Ba6IrPd2 (Pnnm) by DFT (r2SCAN) (remark: the magnetic order is undecided) -> largest atomic magnetic moment 0.01 μ_B, spontaneous magnetization 0.01 T, magnitude of the spin polarisation of the Fermi-level density of states 25 %
triclinic Y16InRu15O48 (P-1) by DFT (r2SCAN) -> largest atomic magnetic moment 0.61 μ_B, spontaneous magnetization 0.01 T, energy advantage of parallel spin alignment over the best alternative arrangement -8 meV per magnetic atom
tetragonal Ce2MgSi2 (P4/mbm) by DFT (r2SCAN) (remark: the magnetic order is undecided) -> largest atomic magnetic moment 0.90 μ_B, spontaneous magnetization 0.19 T, magnitude of the spin polarisation of the Fermi-level density of states 43 %, energy advantage of parallel spin alignment over the best alternative arrangement 1 meV per magnetic atom [expt.: ordered moment = 1.4 μB (for Ce, at 2 K, by neutron diffraction, on a single crystal)]
monoclinic PbNi7B16O32 (C2) by r2SCAN+U -> largest atomic magnetic moment 1.73 μ_B, spontaneous magnetization 0.05 T, energy advantage of parallel spin alignment over the best alternative arrangement -5 meV per magnetic atom
monoclinic Ca6Zn2O (P21/c) by DFT (r2SCAN) (remark: the magnetic order is undecided) -> largest atomic magnetic moment 0.07 μ_B, spontaneous magnetization 0.00 T, magnitude of the spin polarisation of the Fermi-level density of states 6 %
monoclinic Fe(SeO3)F (P21/c) by r2SCAN+U -> largest atomic magnetic moment 4.00 μ_B, spontaneous magnetization 0.00 T, energy advantage of parallel spin alignment over the best alternative arrangement -31 meV per magnetic atom
Li2ReBr6 (P-31m) by r2SCAN+rVV10 -> largest atomic magnetic moment 1.97 μ_B, spontaneous magnetization 0.00 T, energy advantage of parallel spin alignment over the best alternative arrangement -14 meV per magnetic atom
rhombohedral Mn2Ru4GaGe (R-3m) by DFT (r2SCAN) -> largest atomic magnetic moment 3.19 μ_B, spontaneous magnetization 0.00 T, magnitude of the spin polarisation of the Fermi-level density of states 0.00 %, energy advantage of parallel spin alignment over the best alternative arrangement -73 meV per magnetic atom